First-principles data

Calculations on Al₂Ru (I4/mmm) with r2SCAN yield a unit cell dimension a of 3.122 Å, a length of lattice vector c of 8.444 Å, a mass density of 6.255 g/cc, a ⟨d_NN⟩ of 2.584 Å and an average distance from Al to its 14 nearest neighbors of 2.796 Å. Measurements on Al2Ru (Fddd) find a density of 6.206 g/cm³ (X-ray).

Calculations on Mn₄TiSc (F4̄3m) (-2% biaxial strain parallel to (111)) with PBEsol yield a unit cell dimension a of 6.714 Å, a mass density of 6.868 g/cc, a ⟨d_NN⟩ of 2.482 Å, a distance from titanium to the closest atom in its first coordination shell of 2.749 Å, a maximum first-shell Ti–neighbour separation r_max of 2.974 Å and an ε_zz (z normal to the (111) plane) of 2.499 %.

Calculations on TlLi₂AsI₆ (R3̄) with r2SCAN yield a unit cell dimension a of 7.365 Å, a length of lattice vector c of 24.30 Å, a mass density of 4.603 g/cc, a ⟨d_NN⟩ of 2.960 Å, a distance from arsenic to the closest atom in its first coordination shell of 2.884 Å and a maximum first-shell As–neighbour separation r_max of 2.884 Å.

Calculations on Al₅InN₆ (P3m1) with r2SCAN yield a unit cell dimension a of 3.170 Å, a length of lattice vector c of 15.46 Å, a mass density of 4.120 g/cc and a ⟨d_NN⟩ of 1.903 Å.

Calculations on MoPt2-type Pt₂V (-1.5% biaxial strain parallel to (010)) with r2SCAN yield a unit cell dimension a of 2.679 Å, a b-axis lattice constant of 3.862 Å, a length of lattice vector c of 8.245 Å, a mass density of 17.17 g/cc, a ⟨d_NN⟩ of 2.674 Å and a distance from vanadium to the closest atom in its first coordination shell of 2.679 Å. In experiments on Pt2V (Immm), a = 2.724, b = 8.302 Å (X-ray powder diffraction, on the paper's own axes).

With r2SCAN, we obtain for Ca₄PCl₅ (C2/m) (-2% [100] uniaxial strain) a unit cell dimension a of 17.14 Å, a b-axis lattice constant of 4.116 Å, a length of lattice vector c of 7.987 Å, a mass density of 2.253 g/cc, a ⟨d_NN⟩ of 2.767 Å and a distance from calcium to the closest atom in its first coordination shell of 2.724 Å.

With r2SCAN, we obtain for Cd4Zn3S5Te2 (R3m) (+1% biaxial strain in the (0001) plane) a unit cell dimension a of 4.160 Å, a length of lattice vector c of 71.81 Å, a mass density of 4.911 g/cc, a ⟨d_NN⟩ of 2.488 Å, a distance from cadmium to the closest atom in its first coordination shell of 2.511 Å and a maximum first-shell Cd–neighbour separation r_max of 2.807 Å.

Calculations on AlGaNP (R3m) (at 6 GPa) with r2SCAN yield a unit cell dimension a of 3.456 Å, a length of lattice vector c of 17.16 Å, a mass density of 3.978 g/cc, a ⟨d_NN⟩ of 2.006 Å, a distance from nitrogen to the closest atom in its first coordination shell of 1.859 Å and a maximum first-shell N–neighbour separation r_max of 2.076 Å.

With r2SCAN+D3(BJ), we obtain for ScInS3 (Cmc21) a unit cell dimension a of 3.867 Å, a b-axis lattice constant of 19.00 Å, a length of lattice vector c of 6.325 Å, a mass density of 3.658 g/cc and a ⟨d_NN⟩ of 2.470 Å.

Calculations on PdMoHf₂ (Cmmm) with r2SCAN yield a unit cell dimension a of 4.700 Å, a b-axis lattice constant of 4.702 Å, a length of lattice vector c of 6.539 Å, a mass density of 12.85 g/cc, a ⟨d_NN⟩ of 2.847 Å and an average distance from Mo to its 8 nearest neighbors of 2.832 Å.

Calculations on HfTi2Se6 (P-31m) with r2SCAN+rVV10 yield a unit cell dimension a of 6.270 Å, a length of lattice vector c of 6.121 Å, a mass density of 5.961 g/cc, a ⟨d_NN⟩ of 2.575 Å and an average distance from Ti to its 6 nearest neighbors of 2.566 Å.

Calculations on Si2Se (Cmcm) (at 2 GPa) with r2SCAN+rVV10 yield a unit cell dimension a of 3.872 Å, a b-axis lattice constant of 18.83 Å, a length of lattice vector c of 3.588 Å, a mass density of 3.432 g/cc and a ⟨d_NN⟩ of 2.305 Å.

With r2SCAN, we obtain for TaAu5 (C2/m) (at 9 GPa) a unit cell dimension a of 12.19 Å, a b-axis lattice constant of 2.842 Å, a length of lattice vector c of 5.991 Å, a mass density of 19.25 g/cc, a ⟨d_NN⟩ of 2.814 Å and a distance from gold to the closest atom in its first coordination shell of 2.800 Å.

With r2SCAN, we obtain for PdCsBr₃ (C2/m) (+1.5% biaxial strain parallel to (100)) a unit cell dimension a of 7.380 Å, a b-axis lattice constant of 11.03 Å, a length of lattice vector c of 9.400 Å, a mass density of 4.181 g/cc, a ⟨d_NN⟩ of 2.672 Å and a distance from bromine to the closest atom in its first coordination shell of 2.429 Å.

With r2SCAN, we obtain for chi-Co₃W (-2% [0001] uniaxial strain) a unit cell dimension a of 5.071 Å, a length of lattice vector c of 4.027 Å, a mass density of 13.36 g/cc, a ⟨d_NN⟩ of 2.478 Å, a distance from tungsten to the closest atom in its first coordination shell of 2.513 Å and a maximum first-shell W–neighbour separation r_max of 2.536 Å. When unstrained Co3W (Ni3Sn type (D0_19), P63/mmc) is measured, a = 5.13, c = 4.13 Å (X-ray diffraction).

With PBEsol, we obtain for bismuth oxyselenide (I4/mmm) (+1.5% biaxial strain parallel to (110)) a unit cell dimension a of 3.887 Å, a length of lattice vector c of 12.33 Å, a mass density of 9.430 g/cc, a ⟨d_NN⟩ of 2.511 Å, a distance from oxygen to the closest atom in its first coordination shell of 2.323 Å and a maximum first-shell O–neighbour separation r_max of 2.323 Å. Experimentally, unstrained Bi2O2Se (I4/mmm) has a = 3.886, c = 12.207 Å (high-resolution X-ray diffraction).

With HSE06, we obtain for Cd₂MgS₂Te (P3m1) (at 1.5 GPa) a unit cell dimension a of 4.224 Å, a length of lattice vector c of 10.45 Å, a mass density of 4.532 g/cc, a ⟨d_NN⟩ of 2.558 Å, a distance from tellurium to the closest atom in its first coordination shell of 2.735 Å and a maximum first-shell Te–neighbour separation r_max of 2.766 Å.

Calculations on In4SnO8 (C2/m) with r2SCAN (remark: doubtful: two programs disagree under PBEsol) yield a unit cell dimension a of 13.21 Å.

With PBEsol, we obtain for KClF₂ (R3̄m) a unit cell dimension a of 4.322 Å, a length of lattice vector c of 17.03 Å, a mass density of 2.035 g/cc, a ⟨d_NN⟩ of 2.071 Å and an average distance from Cl to its 2 nearest neighbors of 1.869 Å.

Calculations on Cd₂Zn₂SSe₂Te (Amm2) with PBEsol yield a unit cell dimension a of 4.152 Å, a b-axis lattice constant of 8.299 Å, a length of lattice vector c of 11.91 Å, a mass density of 5.449 g/cc and a ⟨d_NN⟩ of 2.475 Å.

With r2SCAN, we obtain for Mg2InPN4 (Pmn21) a unit cell dimension a of 6.433 Å, a b-axis lattice constant of 5.662 Å, a length of lattice vector c of 5.231 Å, a mass density of 4.365 g/cc and a ⟨d_NN⟩ of 1.813 Å.

With r2SCAN, we obtain for Al₆P₅As (C222) a unit cell dimension a of 5.506 Å, a b-axis lattice constant of 16.51 Å, a length of lattice vector c of 5.505 Å, a mass density of 2.599 g/cc, a ⟨d_NN⟩ of 2.377 Å and a distance from phosphorus to the closest atom in its first coordination shell of 2.371 Å.

Calculations on silicon (P2₁/m) (at 6 GPa) with r2SCAN yield a unit cell dimension a of 6.029 Å, a b-axis lattice constant of 3.770 Å, a length of lattice vector c of 8.896 Å, a mass density of 2.393 g/cc, a ⟨d_NN⟩ of 2.294 Å and a distance from silicon to the closest atom in its first coordination shell of 2.248 Å. Experimentally, Si (Fd-3m) at ambient pressure has a density of 2.33 g/cm³ (bulk).

Calculations on TiMnTe4 (P-3m1) (at 0.5 GPa) with r2SCAN+rVV10 yield a unit cell dimension a of 3.824 Å, a length of lattice vector c of 12.63 Å, a mass density of 6.369 g/cc, a ⟨d_NN⟩ of 2.727 Å, a distance from tellurium to the closest atom in its first coordination shell of 2.685 Å and a maximum first-shell Te–neighbour separation r_max of 2.769 Å.

With r2SCAN, we obtain for Ca3W2N6 (I4/mmm) (-1.2% biaxial strain in the (001) plane) a unit cell dimension a of 3.838 Å, a length of lattice vector c of 19.86 Å, a mass density of 6.492 g/cc, a ⟨d_NN⟩ of 2.041 Å, a distance from tungsten to the closest atom in its first coordination shell of 1.814 Å and a maximum first-shell W–neighbour separation r_max of 1.966 Å.

With r2SCAN, we obtain for Cu₃Au₂ (I4/mmm) (at 6 GPa) a unit cell dimension a of 3.035 Å, a length of lattice vector c of 14.58 Å, a mass density of 14.46 g/cc, a ⟨d_NN⟩ of 2.563 Å, a distance from copper to the closest atom in its first coordination shell of 2.466 Å and a maximum first-shell Cu–neighbour separation r_max of 3.038 Å.

Calculations on MoWGe₂Si₂ (Cm) with r2SCAN yield a unit cell dimension a of 8.630 Å, a b-axis lattice constant of 3.263 Å, a length of lattice vector c of 6.544 Å, a mass density of 9.369 g/cc, a ⟨d_NN⟩ of 2.605 Å and a β angle of the conventional unit cell of 112.2 degrees.

With r2SCAN, we obtain for ZnCdSeTe (Pmm2) a unit cell dimension a of 4.287 Å, a b-axis lattice constant of 4.342 Å, a length of lattice vector c of 6.154 Å, a mass density of 5.572 g/cc and a ⟨d_NN⟩ of 2.582 Å.

With HSE06, we obtain for CrZnF₆ (R3̄) (+1.2% [0001] uniaxial strain) a unit cell dimension a of 5.143 Å, a length of lattice vector c of 13.48 Å, a mass density of 3.733 g/cc, a ⟨d_NN⟩ of 1.845 Å, a distance from fluorine to the closest atom in its first coordination shell of 1.817 Å and a maximum first-shell F–neighbour separation r_max of 2.035 Å.

With r2SCAN, we obtain for MoTiGeC₃ (P3m1) (-0.8% biaxial strain parallel to (0001)) a unit cell dimension a of 3.318 Å, a length of lattice vector c of 15.78 Å, a mass density of 5.573 g/cc, a ⟨d_NN⟩ of 1.999 Å, a distance from germanium to the closest atom in its first coordination shell of 1.992 Å and a maximum first-shell Ge–neighbour separation r_max of 2.081 Å.

With r2SCAN, we obtain for Fe₂CrCSn (P4/mmm) (-3% [001] uniaxial strain) a unit cell dimension a of 3.924 Å, a length of lattice vector c of 3.939 Å, a mass density of 8.059 g/cc, a ⟨d_NN⟩ of 2.126 Å, a distance from iron to the closest atom in its first coordination shell of 1.962 Å and a maximum first-shell Fe–neighbour separation r_max of 1.962 Å.

Calculations on ZnSr₂BaSi₂O₈ (P3̄m1) with r2SCAN yield a unit cell dimension a of 5.507 Å, a length of lattice vector c of 7.029 Å, a mass density of 5.057 g/cc, a ⟨d_NN⟩ of 1.851 Å, a distance from oxygen to the closest atom in its first coordination shell of 1.600 Å and a maximum first-shell O–neighbour separation r_max of 1.643 Å.